Within HSE06, ScAsTe (Pnma, No. 62) is found to have a calculated lowest direct bandgap of 0.58 eV. Within HSEsol, Rb2Te2 (Pbam) is found to have a calculated lowest direct bandgap of 1.71 eV, a calculated E_g^SOC of 1.55 eV, a mass density of 4.62 g cm⁻³ and an energy above the lowest-energy combination of other phases of 9 meV/atom. Al₃Ra₃N₅ (C2/c, No. 15) was studied in HSE06, where its calculated lowest direct bandgap equals 2.32 eV. Within HSE06, KAlSi3O8 (P-1) is found to have a calculated lowest direct bandgap of 6.88 eV, a mass density of 2.51 g cm⁻³ and an energy above the lowest-energy combination of other phases of -15 meV/atom. Experiment gives it a density of 2.56 g/cm³ (microcline, single crystal, 298 K). rhombohedral C60 polymer (C) (R3̄m, No. 166) was studied in r2SCAN+rVV10, where its calculated lowest direct bandgap equals 0.90 eV. Experiment gives C (diamond, Fd-3m) a smallest direct gap of 7.35 eV. Within HSE06, NbLiO₂ (P6₃/mmc, No. 194) is found to have a calculated lowest direct bandgap of 2.40 eV. CdBeGe₂As₄ (I4̄2m, No. 121) was studied in HSE06, where its calculated lowest direct bandgap equals 0.31 eV, its calculated E_g^SOC equals 0.10 eV, its mass density equals 5.27 g cm⁻³ and its energy above the lowest-energy combination of other phases equals 52 meV/atom. Within HSE06+D3, BeAg₂SiTe₄ (I4̄, No. 82) is found to have a calculated lowest direct bandgap of 2.03 eV, a mass density of 5.97 g cm⁻³ and an energy above the lowest-energy combination of other phases of 6 meV/atom. Within HSE06, hexagonal NdPO₄ (remark: 4f levels left out) is found to have a calculated lowest direct bandgap of 7.03 eV and a calculated E_g^SOC of 7.02 eV. tetragonal TlSe was studied in HSE06, where its calculated lowest direct bandgap equals 1.08 eV. When it is measured, the smallest direct gap is 0.99 eV (in the basal plane, polarised optical measurement). Bi₂O₃ (Pccn, No. 56) was studied in HSE06, where its calculated lowest direct bandgap equals 3.19 eV, its calculated E_g^SOC equals 3.11 eV, its mass density equals 8.06 g cm⁻³ and its energy above the lowest-energy combination of other phases equals -47 meV/atom. When Bi2O3 (cubic) is measured, the band gap is 2.9 eV (300 K, approximate). When Bi2O3 (phase not stated) is measured, the density is 9.044 g/cm³ (from fused basic nitrate). When Bi2O3 (β, tetragonal, P-421c) is measured, the band gap is 2.58 eV. BiSbTeSe₂ (R3m, No. 160) was studied in HSE06, where its calculated lowest direct bandgap equals 0.74 eV. Experimentally, BiSbTeSe2 (tetradymite solid solution, R-3m) has a band gap of 0.3 eV (77 K, scanning tunneling spectroscopy). Ga₅Sc₃O₁₂ (Ia3̄d, No. 230) was studied in HSE06, where its calculated lowest direct bandgap equals 5.45 eV, its calculated E_g^SOC equals 5.45 eV, its mass density equals 5.26 g cm⁻³ and its energy above the lowest-energy combination of other phases equals 58 meV/atom. Within HSE06, BiScP₂O₈ (I4̄m2, No. 119) is found to have a calculated lowest direct bandgap of 4.87 eV, a calculated E_g^SOC of 4.77 eV, a mass density of 5.18 g cm⁻³ and an energy above the lowest-energy combination of other phases of 67 meV/atom. Al₂GaN₃ (Cmc2₁, No. 36) was studied in HSE06, where its calculated lowest direct bandgap equals 4.80 eV, its calculated E_g^SOC equals 4.79 eV, its mass density equals 4.29 g cm⁻³ and its energy above the lowest-energy combination of other phases equals 2 meV/atom. Experimentally, Al2GaN3 (alloy, P63mc) has a band gap of 4.87 eV (film, optical transmittance and reflectance). Within HSE06, ScSbTe₃ (Pnma, No. 62) is found to have a calculated lowest direct bandgap of 1.18 eV. Within HSE06, chalcopyrite InLiSe₂ is found to have a calculated lowest direct bandgap of 2.57 eV and a calculated E_g^SOC of 2.45 eV. Experimentally, InLiSe2 (Pna21) has a band gap of 2.83 eV (300 K, UV-vis-NIR transmission). inverse spinel SnZn₂O₄ (Imma, No. 74) was studied in HSE06, where its calculated lowest direct bandgap equals 2.82 eV. Within HSE06, K2NiF4-type ZrBa₂O₄ is found to have a calculated lowest direct bandgap of 4.81 eV, a calculated E_g^SOC of 4.62 eV, a mass density of 6.07 g cm⁻³ and an energy above the lowest-energy combination of other phases of -10 meV/atom. Within HSE06, Zn₃CdSe₄ (P4̄3m, No. 215) is found to have a calculated lowest direct bandgap of 2.04 eV, a calculated E_g^SOC of 1.90 eV, a mass density of 5.28 g cm⁻³ and an energy above the lowest-energy combination of other phases of 13 meV/atom. Experimentally, Zn3CdSe4 (alloy, F-43m) has a band gap of 2.46 eV (film, 15 K, photoluminescence). Within r2SCAN, Zn₂CdS₃ (Cc, No. 9) is found to have a calculated lowest direct bandgap of 2.18 eV. Within HSE06, Na5ReO6 (C2/m) is found to have a calculated lowest direct bandgap of 3.74 eV. Within HSE06, pyrochlore Cd₂Sb₂O₇ is found to have a calculated lowest direct bandgap of 2.47 eV, a calculated E_g^SOC of 2.33 eV, a mass density of 7.08 g cm⁻³ and an energy above the lowest-energy combination of other phases of -47 meV/atom. Sn₃GeO₈ (Immm, No. 71) was studied in HSE06, where its calculated lowest direct bandgap equals 2.84 eV.